First-principles data

| Compound | Space group | Method | Remark | Heat of formation [eV per atom] | lab value |
|---|---|---|---|---|---|
| Cd3Sn | Pm-3m | PET-OMat-S (machine-learned potential) | - | 0.0 | - |
| Mg2ZnS2Se | Cmc21 | r2SCAN meta-GGA | - | -1.4 | - |
| orthorhombic Ga3In2P3S3 | Pmm2 | MACE-MPA-0 (machine-learned potential) | - | -0.5 | - |
| trigonal CsIrSe2 | P-3m1 | HSE06 hybrid DFT | - | -0.7 | - |
| orthorhombic FeNbTi | Imma | rMS-RPBEl | doubtful: it relaxed to a cell whose proportions differ from the given one's by over 8% | -0.1 | - |
| monoclinic GaLi5O4 | P2/m | MS-PBEl | - | -1.8 | - |
| Heusler InNi2Ti | - | r²SCAN+rVV10 | - | -0.4 | formation enthalpy = -114 kJ/mol (by high-temperature direct reaction calorimetry) |
| orthorhombic InSnY2 | Amm2 | optB88-vdW | doubtful: it includes the strain energy of another functional's geometry | -0.7 | - |
| orthorhombic Al4CuPtTa4 | Amm2 | r²SCAN+rVV10 | doubtful: it includes the strain energy of another functional's geometry | -0.4 | - |
| trigonal CdH6MgSr | P312 | DFT (PBEsol) | - | -0.2 | - |
| monoclinic PtS4Se2Ti2 | C2/m | r2SCAN meta-GGA | doubtful: it includes the strain energy of another functional's geometry | -1.1 | - |
| rhombohedral CCuV2 | R-3m | mBEEF | doubtful: it includes the strain energy of another functional's geometry | -0.2 | - |
| tetragonal Ag2Au2Mg2ScZr | P-4m2 | r2SCAN meta-GGA | - | -0.5 | - |
| stannite-type CdCu2SiTe4 | - | PBEsol+D3(BJ) | - | -0.1 | - |
| monoclinic Ag2C2N2OS | Pm | optPBE-vdW | - | -0.1 | - |
| hexagonal NaPRb2 | P63/mmc | DFT (PBEsol) | - | -0.2 | - |
| Cd2BaP2 | I4/mmm | WC | - | -0.5 | - |
| trigonal InNaS2 | P3m1 | RPA@r²SCAN | - | -1.1 | - |
| hexagonal AsBeCs | P-6m2 | MACE-MPA-0 (machine-learned potential) | - | -0.3 | - |
| tetragonal Ag2Ba2F2SeTe | P4mm | r²SCAN+D3(BJ)-ATM | - | -2.2 | - |
| trigonal O8SrTiV2 | P-3m1 | HSE06 hybrid DFT | - | -2.8 | - |
| tetragonal Ag2BeSe4Sn | I-4 | r2SCAN meta-GGA | - | -0.5 | - |
| hexagonal GePdTi | P-62m | r2SCAN meta-GGA | - | -0.7 | - |
| MgCdZn2Se4 | Amm2 | WC | doubtful: it includes the strain energy of another functional's geometry | -0.8 | - |